Computed values

We ran PET-MAD-S 1.6 (machine-learned potential) on PtNiGeSi (Pmn21) (+0.8% biaxial strain in the (100) plane) and found that its atomic volume is 14 Å³ per atom.
When cubic Ag2O (Pn-3m) (+1.6% biaxial strain in the (110) plane, other dimensions held) is calculated with MACE-MPA-0+D3(BJ) (machine-learned potential) (remark: without LO-TO splitting), the highest phonon wavenumber at q = 0 (without LO–TO splitting) is 490 cm^-1. In the lab, unstrained Ag2O (Pn-3m) shows a highest zone-centre phonon of 540 cm⁻¹ (powder, 300 K, far-infrared absorption).
We ran PBE on an isolated sheet of SnSb2Te4 (under an in-plane biaxial strain of -1.2%) and found that its ⟨dNN⟩ is 3.066 angstrom, its vertical distance between the top and bottom atoms is 11.26 angstrom, its d_min(Sn–first shell) is 3.152 angstrom and its d_max from Sn to its first coordination shell is 3.152 angstrom.
When zinc blende CdS is calculated with LAK, the Hill-averaged Poisson ratio is 0.387, the polycrystalline longitudinal sound velocity is 4.129 km/s, the transverse sound velocity vt of the polycrystalline aggregate is 1.772 km/s and the ΘD (elastic) is 199.8 K. As measured, CdS (P63mc) has a Poisson's ratio of 0.38. As measured, CdS (hexagonal, class 6mm, P63mc) has a transverse speed of sound of 1800 m/s, or 1.8 km/s (piezoelectrically stiffened shear mode v4D). As measured, CdS (hexagonal, point group 6mm, P63mc) has a longitudinal speed of sound of 4500 m/s, or 4.5 km/s (single crystal, extensional mode). As measured, CdS (wurtzite, P63mc) has a Debye temperature of 219 K (0 K).
When Pb3HfZr2O9 (Cmmm) is calculated with PBEsol, the atomic volume is 14 Å³ per atom.
We ran LDA on Hf3Bi2S3 (P-62m) and found that its calculated band gap Eg is 0.0 eV.
When Li5PS4Cl2 (Amm2) (uniaxially strained by +1.5% along [010]) is calculated with r²SCAN, the CBM effective mass is 1.19 m₀.
When LaIr3Pb2 (P6/mmm) is calculated with PET-MAD-S 1.6 (machine-learned potential), the Voigt–Reuss–Hill shear modulus is 64.37 GPa, the Hill-averaged Young's modulus is 168.1 GPa, the C11 is 222.0 GPa, the C12 is 72.63 GPa, the C13 is 106.3 GPa and the C33 is 314.4 GPa.
When Cd5HgS6 (P3m1) (same cell size and shape as Cd5HgSe6) is calculated with Stillinger-Weber (force field), the lowest q = 0 optical phonon frequency ν_opt (minus sign if imaginary) is 37.33 cm^-1.
We ran SevenNet-0+D3(BJ) (machine-learned potential) on ScInO3 (C2/m) (remark: without LO-TO splitting) and found that its highest phonon wavenumber at q = 0 (without LO–TO splitting) is 638 cm^-1.
When beta-Si3N4 (P63/m) (pressurized to 15 GPa) is calculated with GFN1-xTB (tight binding), the CBM effective mass is 1.24 m₀. Experimentally, Si3N4 (amorphous) has an electron mass of 0.5 m_e (film, approximate value).
When B2 RuAl is calculated with revTPSS, the density of states N(E) averaged over approximately EF ± 0.2 eV is 0.782 states/eV per atom.
When SrNi2PbO6 (Amm2) is calculated with PBE+U, the maximum local spin moment is 1.440 Bohr magnetons.
When Ba2SnTiO6 (Amm2) (+0.5% uniaxial strain along [001]) is calculated with PBE, the CBM effective mass is 0.43 m₀.
We ran MACE-MPA-0 (machine-learned potential) on RuFeSe4 (P2/m) and found that its Voigt–Reuss–Hill shear modulus is 75.14 GPa, its Hill-averaged Young's modulus is 184.9 GPa, its Hill-averaged Poisson ratio is 0.230, its polycrystalline longitudinal sound velocity is 5.412 km/s, its transverse sound velocity vt of the polycrystalline aggregate is 3.203 km/s and its ΘD (elastic) is 404.1 K.
When TaNbN2 (P-6m2) is calculated with PBE, the lattice constant a is 2.956 angstrom, the unit-cell parameter c is 5.783 angstrom, the crystal density is 11.45 g/cc and the ⟨dNN⟩ is 2.235 angstrom.
When HfW2TiO8 (P2/m) (+1.2% biaxial strain in the (001) plane) is calculated with r²SCAN, the d_max from W to its first coordination shell is 2.051 angstrom and the strain component in the direction normal to (001) is -1.587 %.
When GaN is calculated with r²SCAN, the atomic volume is 11 Å³ per atom. In experiments on it, the volume is 11.52 Å³/atom (diffraction).
We ran PET-MAD-S 1.6 (machine-learned potential) on In2Al5BN8 (P3m1) (pressurized to 1.5 GPa) and found that its atomic volume is 11 Å³ per atom.
When Ge2CO6 (C222) is calculated with r²SCAN (remark: doubtful), the hole effective mass mh* harmonically averaged over directions is 3.367 m₀.
We ran rev-vdW-DF2 on ordered Ta0.75Nb0.25C (Cmmm) (uniaxially strained by -1% along [010]) and found that its atomic volume is 11 Å³ per atom.
We ran PET-MAD-S 1.6 (machine-learned potential) on TiSn3O8 (Immm) (uniaxially strained by -4.5% along [100]) and found that its lowest q = 0 optical phonon frequency ν_opt (minus sign if imaginary) is 81.81 cm^-1.
When ordered In0.5Al0.5N (P-6m2) (pressurized to 4 GPa) is calculated with SCAN, the hole effective mass mh* harmonically averaged over directions is 0.591 m₀.
When Tl6Sb5Bi (P-4m2) (same cell size and shape as In6Sb5Bi) is calculated with PBEsol (remark: doubtful), the density of states N(E) averaged over approximately EF ± 0.4 eV is 0.186 states/eV per atom.